Formula	Symmetry	Case	Theory	Result	measured
Ge$_{4}$Si$_{3}$C$_{3}$	Cm	Sb$_{Ge}$ center (site 3 of 4), substitution level 1/12	DFT-PBEsol	lattice parameter a 6.021 Å; lattice parameter b 3.477 Å; c 14.86 Å; mean dopant–neighbour distance over the 4 closest atoms 2.359 Å; ΔV$_{atom}$/V$_{atom}$ 4.849 %	-
HfZrTi$_{2}$Si$_{8}$	C2	-	DFT-r2SCAN	lattice parameter a 3.597 Å; lattice parameter b 14.19 Å; c 7.214 Å	-
In$_{2}$Al$_{2}$AsSb$_{3}$	Pm	P$_{As}$ center (site 1 of 2), substitution level 1/4	DFT-r2SCAN	lattice parameter a 8.857 Å; lattice parameter b 4.408 Å; c 12.38 Å; mean dopant–neighbour distance over the 4 closest atoms 2.534 Å; ΔV$_{atom}$/V$_{atom}$ -0.648 %	-
Ti$_{2}$CSn MAX phase	P6$_{3}$/mmc	with +1.6% equibiaxial strain parallel to (0001) in the ordered crystal's frame	DFT-PBEsol	lattice parameter a 3.190 Å; c 13.52 Å	unstrained Ti2CSn (MAX phase, P63/mmc): a = 3.16, c = 13.67 Å
Ba2OI2	Ibam	-	DFT (LDA)	lattice parameter a 7.241 Å; lattice parameter b 13.72 Å; c 6.651 Å	a = 7.472 Å (single crystal, 173 K, single-crystal X-ray diffraction, on the paper's own axes)
TiCu	Amm2	Zr$_{Ti}$ center (site 3 of 3), with 5.56% zirconium	DFT-PBE	lattice parameter a 4.481 Å; lattice parameter b 2.763 Å; c 14.34 Å; mean dopant–neighbour distance over the 12 closest atoms 2.837 Å; ΔV$_{atom}$/V$_{atom}$ 1.224 %	-
WMo$_{3}$	Cmme	-	DFT-PBE	lattice parameter a 3.165 Å; lattice parameter b 4.477 Å; c 17.91 Å; mass density 12.34 g/cm3; average nearest-neighbor distance 2.737 Å; closest atom–atom distance 2.735 Å	-
Zr$_{2}$TiN$_{3}$	P2/m	-	DFT-r2SCAN	lattice parameter a 5.502 Å; lattice parameter b 3.172 Å; c 7.779 Å; β (conventional cell) 90.06 °	-